formula, space group, system, lab value, functional, calculated band gap Eg [eV]
CuPt-ordered In0.5Al0.5P, R3m, "(11-20)-oriented surface, film thickness 8.1 Å", "In0.5Al0.5P (zincblende random alloy, F-43m): smallest direct gap 2.6 eV (film, low-temperature optical absorption)", HSE06@PBE, 2.18
tetragonal Al4Ni2CoPt, P4mm, -, -, revPBE, 0.00
monoclinic ordered WS0.5Se1.5, P2/m, -, -, PBE, 0.83
diamond cubic silicon, -, "(110)-oriented surface, film thickness: 7.7 Å, termination: H", Si (Fd-3m): band gap 1.14 eV (undoped), HSE06@PBE, 1.85
rhombohedral CdAsSe3, R-3, -, -, GLLB-SC, 1.82
orthorhombic zinc chloride, -, "(010)-oriented surface, film thickness 11.7 Å", -, HSE06@PBE, 5.17
3C-silicon carbide, -, "(110)-oriented surface, film thickness: 20.0 Å, termination: H", bulk SiC (F-43m): band gap 2.3 eV, HSE06@PBE, 2.46
ScTaO4, C2/m, "(001) surface, 13.0 Å film", -, PBE, 3.54